Computed values

crystal; space group; case; expt.; functional; remark; result
Ca1 La2 O6 Zr1; R-3, No. 148; (10-10) slab, t_film = 3.4 Å; -; r²SCAN+D3(BJ)-ATM; doubtful: it includes the strain energy of another functional's geometry; E_surf 1.1 J/m2
HfZr6In; P-6m2; Ta substituting for Zr (site 1 of 2), 16.7% Ta; -; HSE12s; -; DOS near EF (about ±0.4 eV) 0.741 states/eV per atom
Al1 B2 N3; Pm, No. 6; C-on-N substitution (site 4 of 6), 1/36 substitution; -; PET-OMat-S (machine-learned potential); -; energy of substitution 3.2 eV
Co1 Pd2 Sc4 Zn1; R-3m, No. 166; (10-10) slab, t_film = 4.0 Å; -; r²SCAN+rVV10; -; E_vac − EF 3.2 eV
Pt1 Rh2 Sc1; P4/mmm, No. 123; Ag-on-Rh substitution, doped with 6.25% silver; -; HSE06; -; DOS near EF (about ±0.4 eV) 0.596 states/eV per atom
As4 La5 P2 Y1; C2/m, No. 12; -; -; PBEsol; -; volume per atom 27 Å3/atom
tetragonal diiron boride; -; -; ordered moment 1.9 μB (tetragonal CuAl2-type, for Fe); r2SCAN; -; "DOS near EF (about ±0.4 eV) 0.462 states/eV per atom; near-EF spin polarization -44.36 %; largest local spin magnetic moment μ_spin 2.496 μ_B"
HP-clinoenstatite magnesium metasilicate; -; Nb-on-Si substitution, 1/8 substitution; undoped MgSiO3 (enstatite, Pbca): band gap 8.8 eV (300 K, normal-incidence specular reflectance); r2SCAN; -; "theoretical largest eigenvalue gap in the neighborhood of the Fermi level 3.411 eV; theoretical HOMO-LUMO gap 1.375 eV"
Ge2 Ir1 Ni1 Si2; R-3m, No. 166; neutral Si-on-Ir antisite, 24-atom simulation cell, with respect to the elemental phases; -; PET-OMat-S (machine-learned potential); -; E_form 1.8 eV
zircon-type scandium vanadate; I4_1/amd, No. 141; -; optical gap 3.49 eV (77 K, lowest band of the luminescence excitation spectrum); HISS; -; theoretical Eg^dir 4.980 eV
As2 Ba1 Ni1 Ti1; I-4m2, No. 119; (100) slab, t_film = 6.0 Å; -; r2SCAN; -; "⟨dNN⟩ 2.579 Å; film thickness t from the outermost nuclear positions 4.479 Å; min. internuclear distance 2.295 Å"
I3 Li2 Tl1; P-4m2, No. 115; neutral I interstitial, 48-atom host supercell; -; DD-r²SCANH; -; "theoretical HOMO-LUMO gap 1.753 eV; cell spin magnetic moment 1 μ_B; largest local spin magnetic moment μ_spin 0.309 μ_B"
Co1 Mn1 Rh1 Si1; F-43m, No. 216; (110) slab, t_film = 4.1 Å; -; r2SCAN; -; E_vac − EF 4.5 eV
Au2 Bi2 K3 Na1; Pm, No. 6; Ag-on-Au substitution, doped with 12.5% silver; -; RS-DDH; -; "theoretical largest eigenvalue gap in the neighborhood of the Fermi level 1.177 eV; theoretical HOMO-LUMO gap 1.177 eV"
hexagonal mercuric oxide; -; Fe-on-Hg substitution, 1/12 substitution; -; PBEsol+DMFT; -; "largest persistent d-electron local moment in the paramagnet 4.704 μ_B; max. d-shell μ_inst 4.733 μ_B"
Mg3 Pd2 Pt1 Y3; P31m, No. 157; neutral Mg-on-Pd antisite, 54-atom host supercell; -; LDA; -; DOS near EF (about ±0.4 eV) 0.748 states/eV per atom
Mn1 Pd10; C2/m, No. 12; (001) slab, t_film = 11.8 Å; -; vdW-DF2; doubtful: it includes the strain energy of another functional's geometry; E_surf 1.2 J/m2
Nb1 Pt1 S2 Se2; Pm, No. 6; sheet, N = 2 layers; -; r²SCAN+D3(BJ)+SOC; doubtful; E_vac − EF 5.2 eV
N1 O2 Sr1 Ta1; P4mm, No. 99; neutral missing Sr atom, 30-atom host supercell; -; r2SCAN; doubtful; cell spin magnetic moment 2 μ_B
Mg7 Ni1 O8; P4/mmm, No. 123; neutral missing O atom (site 3 of 4), 32-atom host supercell; -; HISS; -; "theoretical HOMO-LUMO gap 1.993 eV; cell spin magnetic moment 4 μ_B; largest local spin magnetic moment μ_spin 1.774 μ_B"
Ge2 Pt5; C2/c, No. 15; -; -; PBEsol; -; lowest zone-centre optic mode frequency (negative when imaginary) 51.77 cm⁻¹
Co1 In1 Rh1 Ti1; I-4m2, No. 119; Ni-on-Co substitution, 1/8 substitution; -; PBEsol+DMFT; -; "largest persistent d-electron local moment in the paramagnet 0.674 μ_B; max. d-shell μ_inst 1.565 μ_B"
In2 La1 Pd9; P4/mmm, No. 123; Ga-on-In substitution, 1/4 substitution; -; r²SCAN+D3(BJ)+SOC; -; DOS near EF (about ±0.4 eV) 0.584 states/eV per atom
Al4 N3 P1; P3m1, No. 156; Ge-on-P substitution, 1/4 substitution; -; PET-OMAD-S (machine-learned potential); -; energy of substitution 1.3 eV
Ga2 S1 Se1; R3m, No. 160; sheet, N = 2 layers; -; HSE06@PBE; doubtful; E_vac − E_CBM 3.3 eV
Ba5SnS6; C2/m; -; -; r2SCAN; -; ΔHf -2.1 eV atom⁻¹
As1 F1 La1 Rh1; P4/nmm, No. 129; (100) slab, t_film = 12.0 Å; -; HSE06; -; E_vac − EF 3.4 eV
MgZn5S5Te; P3m1; neutral S-on-Te antisite, 48-atom cell, from the pure elements; -; AM05; doubtful: it includes the strain energy of another functional's geometry; E_form -1.0 eV
cesium hexafluoroiridate(IV); Fm-3m, No. 225; neutral missing Ir atom, 36-atom host supercell; -; HSE06; -; "DOS near EF (about ±0.4 eV) 0.191 states/eV per atom; near-EF spin polarization -99.84 %; cell spin magnetic moment 7 μ_B; largest local spin magnetic moment μ_spin 1.112 μ_B"
AgSbSe3; C2/m; (100) surface, 6.8 Å film; -; HSE12s; doubtful: it includes the strain energy of another functional's geometry; E_surf 0.2 J/m2
Mg2 S1 Se4 Zn3; Cm, No. 8; -; -; PBEsol; -; "aggregate shear-wave velocity VS 2.285 km/s; θD from the mean sound velocity 267.9 K"
Al1 Co1 Cu1 Ir1; -; (110) film, thickness ≈ 8 Å, Ru substituted for the outermost Al; -; HSE06; -; theoretical band gap Eg 0.0 eV